Computed values

compound  space group  system  lab value  theory  remark  result
inverse spinel NFO  Imma, orthorhombic  -  NiFe2O4 (Fd-3m): shear modulus 73.4 GPa (polycrystal, 298 K), Young's modulus 180 GPa, Poisson's ratio 0.327 (polycrystal, 298 K)  DFT (r2SCAN)  -  G (polycrystalline average) 74.7 GPa; polycrystalline elastic modulus E 199 GPa; ν (polycrystalline) 0.332
AlCl3 (aluminium chloride)  C2/m, monoclinic  -  volume 22.09 Å³/atom (diffraction)  DFT (r2SCAN)  -  mean atomic volume 23.3 Å³ per atom
ScAg2  I4/mmm, tetragonal  -  -  SCAN  -  ΔH_f -0.36 eV per atom
Rh2FeSn  I4/mmm, tetragonal  -  a = 4.15, c = 6.91 Å  DFT (PBE)  -  cell parameter a 4.148 Å; unit-cell edge length c 7.087 Å
zinc-blende aluminium phosphide  -  -  zone-centre TO phonon 13.2 THz  r2SCAN-L  -  transverse optical phonon frequency at the Γ point 437 cm^-1
Cs2Cd3Te4  Ibam, orthorhombic  -  -  DFT (LDA)  -  ΔH_f -0.69 eV per atom
stannite-type CZGSe  -  -  a = 5.62, c = 11.06 Å (stannite)  HSEsol  -  cell parameter a 5.534 Å; unit-cell edge length c 11.127 Å
olivine-type cadmium orthogermanate  Pnma, orthorhombic  -  -  HSE06+D3  -  ΔH_f -1.45 eV per atom
rutile ferrous fluoride  P42/mnm, tetragonal  -  formation enthalpy -715 kJ/mol (powder, 298.15 K, solid-electrolyte EMF at 897-1098 K)  RPBE  -  ΔH_f -1.88 eV per atom
Heusler Co2TiAl  Fm-3m, cubic  -  formation enthalpy -220 kJ/mol (powder, 298 K, high-temperature direct synthesis calorimetry)  r2SCAN+rVV10  -  ΔH_f -0.60 eV per atom
alpha-dibismuth trimolybdenum dodecaoxide  -  -  static permittivity 19 (ceramic, at microwave frequency)  PBE0  -  ε(0) 21.3
ZnWO4  P2/c  -  a = 4.68, b = 5.712, c = 4.933 Å (wolframite, powder x-ray diffraction, on the paper's own axes)  optB86b-vdW  -  cell parameter a 4.687 Å; lattice parameter b 5.748 Å; unit-cell edge length c 4.937 Å; angle β between lattice vectors a and c 90.59 °
defect chalcopyrite zinc gallium selenide  I-4, tetragonal  -  -  DFT (PBE)  -  mean atomic volume 25.1 Å³ per atom
rock-salt potassium fluoride  -  -  highest zone-centre phonon 185.8 cm⁻¹  hybrid DFT (HSE06)  without LO-TO splitting  maximum zone-center phonon frequency (no LO-TO splitting) 175 cm^-1
LaNi12B6  Cmc21, orthorhombic  -  volume 10.37 Å³/atom (diffraction)  BLYP  -  mean atomic volume 10.9 Å³ per atom
rock-salt lead(II) sulfide  -  -  volume 25.98 Å³/atom (200 K, diffraction)  optB86b-vdW  -  mean atomic volume 26.4 Å³ per atom
beta-cobalt aluminide  -  -  Young's modulus 300 GPa (B2, 250 K)  BEEF-vdW  -  G (polycrystalline average) 119 GPa; polycrystalline elastic modulus E 292 GPa; ν (polycrystalline) 0.226; stiffness matrix element C11 300 GPa; stiffness matrix element C12 117 GPa; stiffness matrix element C13 117 GPa
Nb3Br8 (triniobium octabromide)  R-3m, rhombohedral  -  a = 7.08, c = 38.975 Å (β)  LAK  -  cell parameter a 7.225 Å; unit-cell edge length c 40.129 Å
Li2B4O7 (LTB)  I41cd, tetragonal  -  formation enthalpy -804 kcal/mol (298 K)  DFT (r2SCAN)  -  ΔH_f -2.58 eV per atom
inverse perovskite lithium barium fluoride  -  -  band gap 9.8 eV  r2SCAN+rVV10  -  calculated E_gap 7.37 eV
monoclinic dicopper tin trisulfide  -  r²SCAN-relaxed geometry  -  HISS  -  calculated minimum direct band gap 1.02 eV
YNiAl2  Cmcm, orthorhombic  -  -  LAK  -  ΔH_f -0.63 eV per atom
Ruddlesden–Popper Sr3Ti2O7  -  -  a = 3.9 Å (Ruddlesden-Popper n=2)  r2SCAN+D3  -  cell parameter a 3.889 Å; unit-cell edge length c 20.273 Å
Th3P4-type La3Se4  -  -  Debye temperature 195 K (calorimetric)  r2SCAN+D3  -  compressional wave velocity v_p 4.07 km s⁻¹; transverse speed of sound 2.05 km s⁻¹; Debye temp. 230 K